Q: What does HISS give for Zn$_{2}$AuAgZr$_{2}$ (space group P$\bar{6}$m2, hexagonal) (at 5 GPa)?
A: The average volume per atom is 17.1 Å³/atom.

Q: What does HSE06 hybrid DFT give for Au$_{3}$SbSeTe$_{3}$ (space group R3m, rhombohedral)?
A: The average volume per atom is 26.5 Å³/atom.

Q: What does DFT (PBEsol) give for IrO2 (space group P42/mnm) (-2% uniaxial strain along [110])?
A: The intrinsic resistivity at 300 K is 7.7 μΩ·cm.
As measured, unstrained IrO2 (P42/mnm) has a resistivity of 30 μΩ cm (295 K).

Q: What does Stillinger-Weber (force field) give for ZnHg3Se4 (space group Cm)?
A: The polycrystalline transverse sound velocity is 1.661 km s⁻¹ and the Debye temperature derived from elastic moduli is 185.5 K.

Q: What does DFT-LDA give for Al$_{4}$Cu$_{2}$Ni (space group I4/mmm, tetragonal)?
A: The average volume per atom is 13.4 Å³/atom.

Q: What does AM05 give for PdSiTe (space group F$\bar{4}$3m, cubic)?
A: The average volume per atom is 20.7 Å³/atom.

Q: What does MACE-MPA-0 (machine-learned potential) give for CaAgBiO4 (space group I-4) (remark: doubtful: the cell is unstable against strain in DFT)?
A: The G$_{H}$ is 6.14 GPa, the VRH Young's modulus is 17.30 GPa, the second-order elastic constant C$_{11}$ is 34.32 GPa, the second-order elastic constant C$_{12}$ is 27.84 GPa, the second-order elastic constant C$_{13}$ is 30.09 GPa and the second-order elastic constant C$_{33}$ is 41.73 GPa.

Q: What does DFT (PBEsol) give for PbSn$_{2}$Si$_{5}$ (space group Cmm2, orthorhombic) (remark: without LO-TO splitting)?
A: The highest phonon wavenumber at q = 0 (without LO–TO splitting) is 415 cm^-1.

Task: estimate the MS2 result for Cs$_{2}$SeN$_{2}$ (space group R$\bar{3}$m, rhombohedral).
Answer: calculated smallest valence-to-conduction band gap at the same k-point 1.564 eV

Task: estimate the HSE06 hybrid DFT result for BiHg$_{2}$Ba$_{4}$AsSb$_{2}$ (space group Pm, monoclinic).
Answer: G$_{H}$ 12.09 GPa, VRH Young's modulus 31.91 GPa, highest zone-center phonon frequency of the computed cell 159.8 cm^-1, Poisson's ratio (Voigt–Reuss–Hill average) 0.320, isotropic aggregate V$_{P}$ 2.616 km s⁻¹ and polycrystalline transverse sound velocity 1.347 km s⁻¹

Q: What does PET-MAD-S 1.6 (machine-learned potential) give for Pt$_{6}$NbTi (space group P4/mmm, tetragonal)?
A: The heat of formation is -0.76 eV per atom.

Task: estimate the PBE0-1/3 result for Cd$_{2}$OSe (space group Pnma, orthorhombic).
Answer: calculated band gap 1.58 eV

Q: What does PBEsol+DMFT give for NbTiPb$_{2}$O$_{6}$ (space group P4/mmm, tetragonal)?
A: The maximum PM-phase persistent d-shell moment is 0.170 Bohr magnetons, the maximum short-time (τ = 0) d-shell moment is 1.462 Bohr magnetons and the mass enhancement m*/m is 1.220.

Task: estimate the DFT-LDA result for PbNa$_{2}$K$_{2}$O$_{4}$ (space group C2/m, monoclinic).
Answer: average volume per atom 16.3 Å³/atom

Task: estimate the DFT (PBEsol) result for ThSrCl$_{6}$ (space group R$\bar{3}$, rhombohedral) (+2.25% shear deformation between [11$\bar{2}$0] and [0001]).
Answer: energy difference ΔE with respect to the unstrained lattice 0.487 meV per atom and shear stress τ 0.217 GPa

Task: estimate the r2SCAN+SOC result for Zn$_{2}$HgMg$_{2}$Te$_{5}$ (space group R3m, rhombohedral).
Answer: average volume per atom 31.9 Å³/atom

Q: What does SG4 give for Zr2InZn6 (space group P6/mmm)?
A: The calculated band gap is 0.00 eV.

Task: estimate the HSE06 hybrid DFT result for Cd$_{2}$AsI (space group I$\bar{4}$2d, tetragonal) (at 1 GPa).
Answer: average volume per atom 33.4 Å³/atom

Task: estimate the DFT-LDA result for GaSnSb (space group P-3m1).
Answer: Debye temperature derived from elastic moduli 240.8 K

Task: estimate the MS1 result for Ba$_{3}$GeO$_{5}$ (space group P$\bar{4}$3m, cubic).
Answer: heat of formation -2.61 eV per atom

Task: estimate the DFT (PBEsol) result for NbTaMg$_{6}$N$_{6}$ (space group Amm2, orthorhombic).
Answer: avg. distance from Nb to its 3 NNs 1.927 Å

Task: estimate the DFT (PBEsol) result for L21 GaIr$_{2}$Mn.
Answer: heat of formation -0.30 eV per atom

Task: estimate the DFT (PBEsol) result for Cs₄ZnP₂ (space group R3̄m, no. 166) (under biaxial strain of -0.8% in the (0001) plane).
Answer: energy difference ΔE with respect to the unstrained lattice 0.556 meV per atom and average of the two in-plane principal stresses (tension taken as positive) -0.276 GPa

Task: estimate the PET-OMAD-S (machine-learned potential) result for Al$_{6}$CuRh (space group Fm$\bar{3}$m, cubic).
Answer: B$_{0}$ 126 GPa

Task: estimate the MS0 result for Al$_{4}$CuRu (space group R$\bar{3}$m, rhombohedral).
Answer: density of states within about 0.2 eV of the Fermi energy 0.365 states/eV per atom

Q: What does AM05 give for GaInTi$_{4}$ (space group C2/m, monoclinic)?
A: The heat of formation is -0.28 eV per atom.

Q: What does r2SCANh give for Al$_{2}$GaNP$_{2}$ (space group P3m1, trigonal) (+1% (0001) biaxial strain)?
A: The calculated smallest valence-to-conduction band gap at the same k-point is 1.057 eV.

Q: What does optB88-vdW give for SnNi (space group P6$_{3}$/mmc, hexagonal) (keeping the IrSn lattice)?
A: The lowest Γ-point phonon frequency excluding acoustic modes (imaginary reported as negative) is 36.10 cm^-1.

Task: estimate the PET-OMat-S (machine-learned potential) result for ZrAuAl (space group P63mc).
Answer: G$_{H}$ 61.78 GPa, VRH Young's modulus 157.5 GPa, second-order elastic constant C$_{11}$ 216.9 GPa, second-order elastic constant C$_{12}$ 93.81 GPa, second-order elastic constant C$_{13}$ 75.88 GPa and second-order elastic constant C$_{33}$ 148.6 GPa

Q: What does GFN1-xTB (tight binding) give for Sn$_{6}$Si$_{5}$Ge (space group Cm, monoclinic)?
A: The average volume per atom is 27.2 Å³/atom.

Q: What does DFT (PBEsol) give for RuZrSe (space group F$\bar{4}$3m, cubic)?
A: The Poisson's ratio (Voigt–Reuss–Hill average) is 0.344, the isotropic aggregate V$_{P}$ is 5.319 km s⁻¹, the polycrystalline transverse sound velocity is 2.592 km s⁻¹ and the Debye temperature derived from elastic moduli is 328.8 K.

Task: estimate the optB88-vdW result for CoNi5 (space group P4/mmm).
Answer: average volume per atom 10.8 Å³/atom